DFT results

We ran PET-OMat-S (machine-learned potential) on Cd3Sb2 [Pn-3m] and found that its volume is 32.3 Å³ per atom.
When ordered Mg0.75Cd0.25 [P6_3/mmc] is calculated with PBE, the volume is 21.8 Å³ per atom.
We ran LDA on WC-type NbN [P-6m2] and found that its volume is 10.5 Å³ per atom. In experiments on it, the volume is 10.44 Å³/atom (diffraction).
We ran rigid-ion Morse (force field) on ordered Sn0.5Si0.5O2 [Cmmm] (biaxially strained by -2% in the (001) plane) and found that its volume is 9.8 Å³ per atom.
When 8H-SiC (under uniaxial strain of -1% in the [1-100] direction) is calculated with Vashishta (force field), the volume is 10.3 Å³ per atom. In the lab, unstrained SiC (8-layer polytype, P63mc) shows a volume of 10.34 Å³/atom (diffraction).
When TaW2 [Fmmm] is calculated with EAM (force field), the volume is 16.4 Å³ per atom.
We ran r²SCAN on LuAlO3 [P6_3/mmc] and found that its volume is 11.3 Å³ per atom.
We ran PET-OMat-S (machine-learned potential) on zinc-blende AlP and found that its volume is 20.9 Å³ per atom.
When spinel AgIn5S8 is calculated with PBE, the volume is 24.2 Å³ per atom.
When ZrGe2SiO8 [Cmmm] (biaxially strained by +0.8% in the (001) plane) is calculated with revPBE, the volume is 10.6 Å³ per atom.
When YScAlN3 [Imm2] (+1.2% biaxial strain in the (001) plane) is calculated with PBEsol, the volume is 11.7 Å³ per atom.
We ran PBEsol on ZnB4Pb [Pmmm] and found that its volume is 11.4 Å³ per atom.
We ran r2SCAN+D4 on NaInBr4 [P3m1] and found that its volume is 27.6 Å³ per atom. Experiment gives NaInBr4 (P212121) a volume of 32.80 Å³/atom (diffraction).
We ran PBE on Sn2Ge5Si [R3m] and found that its volume is 26.4 Å³ per atom.
We ran rSCAN on AlB2 [P6/mmm] and found that its volume is 8.4 Å³ per atom.
We ran PBE on zinc-blende Si0.5Ge0.5 and found that its volume is 22.1 Å³ per atom.